Computed values

Task: estimate the LDA result for Cu2ZnGeTe4 [I-4, No. 82] (remark: without LO-TO splitting).
Answer: top zone-centre optical mode 214 cm⁻¹

Task: estimate the PET-OMat-S (machine-learned potential) result for ZrNb3C4 [Pmmm, No. 47].
Answer: Voigt–Reuss–Hill shear modulus 159.3 GPa, Hill-averaged Young's modulus 398.3 GPa, VRH Poisson's ratio 0.250, polycrystalline longitudinal sound velocity 8.063 km s⁻¹, isotropic aggregate VS 4.654 km s⁻¹ and θD from the mean sound velocity 675.8 K

Task: estimate the r2SCAN result for Pb3SnSe4 [R-3m, No. 166] (-1% biaxial strain in the (0001) plane).
Answer: a-axis length 4.297 angstrom, unit-cell parameter c 42.99 angstrom, ρ_calc 7.655 g cm⁻³, mean nearest-neighbour distance 3.050 angstrom, minimum first-shell distance around Sn 3.013 angstrom and longest Sn–neighbour distance in the first coordination sphere 3.013 angstrom

Q: What does LDA give for YGa [Cmcm, No. 63]?
A: The atomic volume is 22.5 Å^3/atom.
When it is measured, the volume is 23.79 Å³/atom (diffraction).

Q: What does PBEsol give for hcp Ir?
A: The density of states N(E) averaged over approximately EF ± 0.2 eV is 1.156 states/eV per atom and the mean magnitude of the group velocity on the Fermi surface is 5.362 10⁵ m/s.

Task: estimate the PBEsol+DMFT result for WCr2O8 [P-3m1] (on the lattice of WMo2O8).
Answer: largest lasting magnetic moment of any d shell in the paramagnetic regime 0.367 μ_B, maximum equal-time d-shell moment 1.754 μ_B and quasi-particle mass in units of the bare band mass 1.374

Q: What does r2SCAN give for BaSr3O4 [Cmmm, No. 65]?
A: The atomic volume is 18.2 Å^3/atom.

Q: What does WC give for L12 TiPd3 (-2% biaxial strain in the (001) plane)?
A: The density of states N(E) averaged over approximately EF ± 0.2 eV is 0.533 states/eV per atom, the mean magnitude of the group velocity on the Fermi surface is 2.164 10⁵ m/s, the E(ε) − E(0) is 11.00 meV atom⁻¹ and the direction-averaged in-plane stress σip (positive for tension) is -6.499 GPa.